Computed values

Task: estimate the DFT (PBE) result for a (11-20)-oriented L11 NiCu surface in R-3m (thickness t = 7.5 Å).
Answer: work function 4.4 eV

Q: What does r2SCAN meta-GGA give for a (110)-oriented TiMoN surface in I4$_{1}$md (thickness t = 5.9 Å)?
A: The work function is 3.5 eV.

Measurements on Y (hcp, P63/mmc) find a work function of 3.1 eV (polycrystal).
Q: What does DFT (PBE) give for a (11-20)-oriented hcp yttrium surface (thickness t = 9.0 Å)?
A: The work function is 2.9 eV.

Task: estimate the DFT (PBEsol) result for a (11-20)-oriented Co$_{2}$Al surface in P-3m1 (thickness t = 4.0 Å).
Answer: work function 4.6 eV

Q: What does DFT (PBE) give for the (110) surface of Mo5As4 in I4/m (20.5 Å film)?
A: The work function is 4.2 eV.

Task: estimate the r2SCAN meta-GGA result for the (010) surface of TaNbAsP in Imm2 (6.8 Å film).
Answer: work function 4.8 eV

Task: estimate the DFT (PBEsol) result for a (100)-oriented TiNiGe$_{2}$ surface in Pmn2$_{1}$ (thickness t = 5.8 Å).
Answer: work function 4.5 eV

Task: estimate the DFT (PBE) result for a tungsten-on-tantalum substitution in a sheet of Ta$_{2}$PdS$_{6}$ (16.7% W doping).
Answer: work function 5.3 eV

Q: What does r2SCAN meta-GGA give for the (010) surface of TiGe2 in Immm (8.8 Å film)?
A: The work function is 4.2 eV.

Task: estimate the r2SCAN meta-GGA result for a slab cut parallel to the (001) plane of WSi$_{2}$ (tungsten disilicide) (t ≈ 8 Å, outermost Si atoms replaced with Ge).
Answer: work function 4.6 eV

Task: estimate the DFT (PBE) result for a (100)-oriented BaFe$_{2}$S$_{4}$ surface in I4/m (thickness t = 3.6 Å) (remark: doubtful).
Answer: work function 4.3 eV

Experiment gives TiN (Fm-3m) a work function of 3.74 eV.
Task: estimate the PBE+rVV10L result for the (001) surface of TiN (titanium nitride) (thickness t = 8.5 Å).
Answer: work function 2.9 eV

Q: What does DFT (PBE) give for the (10-10) surface of C14 SrMg2 in P63/mmc (16.7 Å film)?
A: The work function is 2.8 eV.

Task: estimate the r2SCAN meta-GGA result for a (001)-oriented W$_{2}$MoSi$_{6}$ surface in C222 (thickness t = 6.6 Å).
Answer: work function 4.2 eV

Q: What does DFT (PBE) give for a (11-20)-oriented Sc$_{2}$V surface in P-6m2 (thickness t = 4.7 Å)?
A: The work function is 2.8 eV.

Task: estimate the BLYP result for a slab cut parallel to the (001) plane of FeCoNi (about 12 Å thick, orientation given in the ordered crystal's axes, with ruthenium in place of the outermost iron).
Answer: work function 4.7 eV

Q: What does r2SCAN meta-GGA give for a (100)-oriented Fe$_{2}$CoNi surface in Imm2 (thickness t = 4.9 Å)?
A: The work function is 4.2 eV.

Task: estimate the r2SCAN meta-GGA result for a sheet of SnCuO2 in P4mm (2 layers).
Answer: work function 5.1 eV

Task: estimate the DFT (PBEsol) result for a (110)-oriented NaPb surface in P4/mmm (thickness t = 7.1 Å).
Answer: work function 3.2 eV

Q: What does DFT-LDA give for a sheet of NbS2 in R-3m (1 layer)?
A: The work function is 5.5 eV.

Q: What does DFT (PBE) give for the (001) surface of LuN in Fm-3m (11.9 Å film)?
A: The work function is 3.1 eV.

Q: What does r2SCAN meta-GGA give for a (100)-oriented GeSi$_{2}$C$_{2}$Sn surface in I-4m2 (thickness t = 5.3 Å)?
A: The work function is 5.0 eV.

In experiments on the (110) surface of Ir (Fm-3m), the work function is 5.42 eV (single crystal, (110) face, recommended value from a review of measurements).
Task: estimate the r2SCAN+rVV10 result for the (110) surface of fcc Ir in Fm-3m (16.3 Å film).
Answer: work function 5.0 eV

In the lab, Fe2O3 (α, R-3c) shows a work function of 5.4 eV (single crystal, (0001) face, polished and annealed).
Q: What does DFT (PBE) give for the (0001) surface of Fe2O3 in R-3c (4.4 Å film) (remark: doubtful)?
A: The work function is 3.7 eV.

Task: estimate the optB88-vdW result for a (010)-oriented MgSb$_{2}$ surface in P2$_{1}$/m (thickness t = 6.0 Å).
Answer: work function 4.0 eV

Task: estimate the r2SCAN+rVV10 result for the (010) surface of Mo3WSi8 in Immm (11.7 Å film).
Answer: work function 4.7 eV

Q: What does DFT (PBE) give for a (100)-oriented NbMnGe$_{4}$ surface in C2/m (thickness t = 8.4 Å)?
A: The work function is 4.5 eV.

Task: estimate the DFT (PBE) result for the (001) surface of SrSi2 in P4332 (6.6 Å film).
Answer: work function 3.4 eV

Q: What does DFT (PBEsol) give for the (110) surface of HfW in Pm-3m (14.0 Å film)?
A: The work function is 4.4 eV.

Task: estimate the DFT-LDA result for a two-dimensional (2D) nanosheet of IrAsI (remark: doubtful).
Answer: work function 4.9 eV

Q: What does r2SCAN+SOC give for a (100)-oriented ThSbTe surface in P4/nmm (thickness t = 4.4 Å)?
A: The work function is 4.5 eV.

Q: What does DFT (PBEsol) give for a (101)-oriented BaCo$_{2}$As$_{2}$ surface in I4/mmm (thickness t = 3.7 Å)?
A: The work function is 4.2 eV.